DFT results

cubic cadmium(II) telluride, ε_[001] = -3%, uniaxial / GGA-PBEsol / ν (Hill average): 0.353 / aggregate compressional wave velocity VP: 3.240 km s⁻¹ / transverse sound velocity vt of the polycrystalline aggregate: 1.542 km s⁻¹ / Debye temperature (elastic): 159.2 K [expt.: unstrained CdTe (sphalerite, F-43m): Debye temperature = 158 K (best fit to thermal property data); unstrained CdTe (zincblende, F-43m): Poisson's ratio = 0.41, longitudinal speed of sound = 3.35 km/s, transverse speed of sound = 1.7 km/s (300 K)]
cubic aluminium antimonide, +3.6% [001]/[110] shear strain / GGA-PBEsol / ν (Hill average): 0.270 / aggregate compressional wave velocity VP: 4.670 km s⁻¹ / transverse sound velocity vt of the polycrystalline aggregate: 2.623 km s⁻¹ / Debye temperature (elastic): 282.4 K [expt.: unstrained AlSb (F-43m): Poisson's ratio = 0.268 (isotropic average of measured elastic constants), longitudinal speed of sound = 4.85 km/s (298 K), transverse speed of sound = 2.84 km/s, Debye temperature = 292 K]
cubic boron monoarsenide [F-43m], ε_[111] = +1.5%, uniaxial / GGA-PBEsol / ν (Hill average): 0.139 / aggregate compressional wave velocity VP: 7.636 km s⁻¹ / transverse sound velocity vt of the polycrystalline aggregate: 4.943 km s⁻¹ / Debye temperature (elastic): 674.5 K [expt.: unstrained BAs (cubic, F-43m): Poisson's ratio = 0.22; unstrained BAs (zincblende, F-43m): Debye temperature = 800 K]
rock salt barium sulphide, (001) plane strained biaxially by -0.5% / GGA-PBEsol / ν (Hill average): 0.269 / aggregate compressional wave velocity VP: 4.336 km s⁻¹ / transverse sound velocity vt of the polycrystalline aggregate: 2.437 km s⁻¹ / Debye temperature (elastic): 255.2 K
rock salt titanium mononitride [Fm-3m] / GGA-PBEsol / ν (Hill average): 0.241 / aggregate compressional wave velocity VP: 9.983 km s⁻¹ / transverse sound velocity vt of the polycrystalline aggregate: 5.832 km s⁻¹ / Debye temperature (elastic): 915.5 K [expt.: Poisson's ratio = 0.222 (ceramic, hot isostatically pressed at 180 MPa, about 99.3% dense, vibrating discs), longitudinal speed of sound = 9.4 km/s (Brillouin scattering), transverse speed of sound = 5.72 km/s (Brillouin scattering), Debye temperature = 636 K (B1, calorimetric, computed per mole of metal atoms only, low-temperature specific heat)]
half-Heusler TiCoAs / LDA / ν (Hill average): 0.277 / aggregate compressional wave velocity VP: 6.722 km s⁻¹ / transverse sound velocity vt of the polycrystalline aggregate: 3.735 km s⁻¹ / Debye temperature (elastic): 516.3 K
c-boron nitride, (111) plane strained biaxially by -2% / GGA-PBEsol / ν (Hill average): 0.142 / aggregate compressional wave velocity VP: 16.49 km s⁻¹ / transverse sound velocity vt of the polycrystalline aggregate: 10.65 km s⁻¹ / Debye temperature (elastic): 1953 K [expt.: unstrained BN (cubic, F-43m): Poisson's ratio = 0.15, longitudinal speed of sound = 16365 m/s, or 16.365 km/s (polycrystal, sintered single-phase compact); unstrained BN (cubic, zinc blende, F-43m): Debye temperature = 1730 K; unstrained BN (zincblende, F-43m): transverse speed of sound = 10780 m/s (orientational average, from measured elastic moduli)]
B1 potassium bromide / GGA-PBE / ν (Hill average): 0.266 / aggregate compressional wave velocity VP: 3.000 km s⁻¹ / transverse sound velocity vt of the polycrystalline aggregate: 1.694 km s⁻¹ / Debye temperature (elastic): 167.2 K [expt.: Poisson's ratio = 0.3 (rocksalt), longitudinal speed of sound = 3.032 km/s (NaCl structure, polycrystal, derived from elastic constants and density, VRH average), transverse speed of sound = 1.696 km/s (rock salt, single crystal, 300 K, Hill average of single-crystal constants, ultrasonic pulse), Debye temperature = 180 K (calorimetric, Debye fit near T = 0.3 theta)]
B1 sodium iodide / GGA-PBEsol / ν (Hill average): 0.273 / aggregate compressional wave velocity VP: 2.781 km s⁻¹ / transverse sound velocity vt of the polycrystalline aggregate: 1.554 km s⁻¹ / Debye temperature (elastic): 160.8 K [expt.: Poisson's ratio = 0.271 (rock salt, single crystal, 295 K, Hill average of single-crystal constants, ultrasonic pulse), longitudinal speed of sound = 2.72 km/s (298 K), transverse speed of sound = 1.518 km/s (NaCl structure, polycrystal, derived from elastic constants and density, VRH average), Debye temperature = 164 K (calorimetric, near 0 K, from T^3 law)]
ZnTe [F-43m] / GGA-PBEsol / ν (Hill average): 0.299 / aggregate compressional wave velocity VP: 3.828 km s⁻¹ / transverse sound velocity vt of the polycrystalline aggregate: 2.050 km s⁻¹ / Debye temperature (elastic): 224.8 K [expt.: Poisson's ratio = 0.3 (isotropic average of measured elastic constants), longitudinal speed of sound = 3.8 km/s (298 K), Debye temperature = 230 K (calorimetric, low-temperature heat capacity)]
zinc blende ZnS [F-43m], pressurized to 10 GPa / GGA-PBEsol / ν (Hill average): 0.380 / aggregate compressional wave velocity VP: 5.913 km s⁻¹ / transverse sound velocity vt of the polycrystalline aggregate: 2.602 km s⁻¹ / Debye temperature (elastic): 337.6 K [expt.: ZnS (F-43m) at ambient pressure: longitudinal speed of sound = 5.4 km/s (from the elastic moduli and density); ZnS (cubic, F-43m) at ambient pressure: Debye temperature = 315 K (300 K); ZnS (sphalerite, F-43m) at ambient pressure: Poisson's ratio = 0.29 (CVD material), transverse speed of sound = 2.56 km/s]
rock salt barium monoselenide [Fm-3m] / LDA / ν (Hill average): 0.269 / aggregate compressional wave velocity VP: 3.824 km s⁻¹ / transverse sound velocity vt of the polycrystalline aggregate: 2.151 km s⁻¹ / Debye temperature (elastic): 219.5 K
antifluorite dilithium telluride / GGA-PBE / ν (Hill average): 0.211 / aggregate compressional wave velocity VP: 3.868 km s⁻¹ / transverse sound velocity vt of the polycrystalline aggregate: 2.340 km s⁻¹ / Debye temperature (elastic): 270.5 K
Ni1 Sc1 [Pm-3m] / GGA-PBEsol / ν (Hill average): 0.314 / aggregate compressional wave velocity VP: 5.755 km s⁻¹ / transverse sound velocity vt of the polycrystalline aggregate: 2.998 km s⁻¹ / Debye temperature (elastic): 402.8 K
antifluorite lithium sulphide [Fm-3m], pressurized to 5 GPa / GGA-PBE / ν (Hill average): 0.236 / aggregate compressional wave velocity VP: 7.798 km s⁻¹ / transverse sound velocity vt of the polycrystalline aggregate: 4.582 km s⁻¹ / Debye temperature (elastic): 626.7 K
Al1 Cu1 Rh2 [Pmm2] / r²SCAN / ν (Hill average): 0.320 / aggregate compressional wave velocity VP: 5.908 km s⁻¹ / transverse sound velocity vt of the polycrystalline aggregate: 3.043 km s⁻¹ / Debye temperature (elastic): 428.9 K
rock-salt ZrN [Fm-3m] / GGA-PBEsol / ν (Hill average): 0.250 / aggregate compressional wave velocity VP: 8.104 km s⁻¹ / transverse sound velocity vt of the polycrystalline aggregate: 4.681 km s⁻¹ / Debye temperature (elastic): 679.9 K [expt.: Poisson's ratio = 0.25, Debye temperature = 515 K (B1, calorimetric, computed per mole of metal atoms, not per mole of all atoms, low-temperature specific heat)]
antifluorite dipotassium selenide / GGA-PBEsol / ν (Hill average): 0.285 / aggregate compressional wave velocity VP: 3.519 km s⁻¹ / transverse sound velocity vt of the polycrystalline aggregate: 1.929 km s⁻¹ / Debye temperature (elastic): 192.4 K
fluorite-type strontium dichloride / LDA / ν (Hill average): 0.333 / aggregate compressional wave velocity VP: 4.463 km s⁻¹ / transverse sound velocity vt of the polycrystalline aggregate: 2.232 km s⁻¹ / Debye temperature (elastic): 250.5 K [expt.: Poisson's ratio = 0.328 (fluorite, 300 K, Hill average from single-crystal constants, resonance), longitudinal speed of sound = 4.122 km/s (fluorite), transverse speed of sound = 2.173 km/s (fluorite, 298 K, isotropic Hill average from single-crystal constants, Brillouin scattering elastic constants), Debye temperature = 238.4 K (fluorite, 300 K, from elastic constants, Hill average from single-crystal constants)]
rock-salt BaO [Fm-3m], at 1.5 GPa / GGA-PBEsol / ν (Hill average): 0.302 / aggregate compressional wave velocity VP: 4.670 km s⁻¹ / transverse sound velocity vt of the polycrystalline aggregate: 2.489 km s⁻¹ / Debye temperature (elastic): 303.5 K [expt.: BaO (NaCl type, Fm-3m) at ambient pressure: Debye temperature = 291 K (from elastic constants); BaO (rock salt, Fm-3m) at ambient pressure: Poisson's ratio = 0.287 (296 K, adiabatic, Hill average of single-crystal constants, ultrasonic pulse), longitudinal speed of sound = 4.489 km/s (280 K, adiabatic, Hill average of single-crystal constants, ultrasonic pulse), transverse speed of sound = 2.43 km/s (polycrystal)]
MgCu2-type SrAl2 / GGA-PBEsol / ν (Hill average): 0.193 / aggregate compressional wave velocity VP: 5.545 km s⁻¹ / transverse sound velocity vt of the polycrystalline aggregate: 3.419 km s⁻¹ / Debye temperature (elastic): 394.9 K
cubic copper diselenide / GGA-PBEsol / ν (Hill average): 0.327 / aggregate compressional wave velocity VP: 4.255 km s⁻¹ / transverse sound velocity vt of the polycrystalline aggregate: 2.156 km s⁻¹ / Debye temperature (elastic): 272.5 K [expt.: Debye temperature = 250 K (calorimetric, low-temperature specific heat)]
rock salt rubidium fluoride / GGA-PBE / ν (Hill average): 0.275 / aggregate compressional wave velocity VP: 3.421 km s⁻¹ / transverse sound velocity vt of the polycrystalline aggregate: 1.905 km s⁻¹ / Debye temperature (elastic): 220.1 K [expt.: Poisson's ratio = 0.299 (NaCl structure, polycrystal, 298 K, Voigt-Reuss-Hill average of single-crystal constants, from single-crystal elastic constants), longitudinal speed of sound = 3.42 km/s (rock salt, polycrystal), transverse speed of sound = 1.828 km/s (rock salt, 295 K, Hill average of single-crystal constants, ultrasonic pulse), Debye temperature = 228 K]
A15 Nb3Si / GGA-PBEsol / ν (Hill average): 0.298 / aggregate compressional wave velocity VP: 6.365 km s⁻¹ / transverse sound velocity vt of the polycrystalline aggregate: 3.414 km s⁻¹ / Debye temperature (elastic): 448.6 K [expt.: Debye temperature = 310 K (A15)]